TaWAs2 in Imm2 | PET-OMAD-S (machine-learned potential) | cell volume per atom: 16 Å3/atom
Al5P3BiSb in R3m | PET-OMat-S (machine-learned potential) | cell volume per atom: 25 Å3/atom
InAlP2 in P3m1, under uniaxial strain of -0.75% in the [0001] direction | DFT (LDA) | cell volume per atom: 22 Å3/atom
NaAlP2Se6 in C2 | DFT (LDA) | cell volume per atom: 23 Å3/atom
CSi3 in P-6m2, +0.75% biaxial strain parallel to (0001) | SCAN+rVV10 | cell volume per atom: 15 Å3/atom
Rb2CsTcO4 in I-4 | revPBE0 | cell volume per atom: 24 Å3/atom
AuSbO4 in C2/c | DFT-PBEsol | cell volume per atom: 16 Å3/atom
Ba4Mg2PdAuSn4 in Imm2 | DFT-HSE06 | cell volume per atom: 33 Å3/atom
Sr2CuO3 in Immm | rMS-RPBEl | cell volume per atom: 15 Å3/atom [measured: volume = 14.54 Å³/atom (diffraction)]
Ba2GaSi3 in Pmm2 | DFT-HSE06 | cell volume per atom: 26 Å3/atom
La4S2TeSeH4 in C2/m | DFT-HSE06 | cell volume per atom: 20 Å3/atom
Ta3ZrC4 in Pmmm | PET-MAD-S 1.6 (machine-learned potential) | cell volume per atom: 12 Å3/atom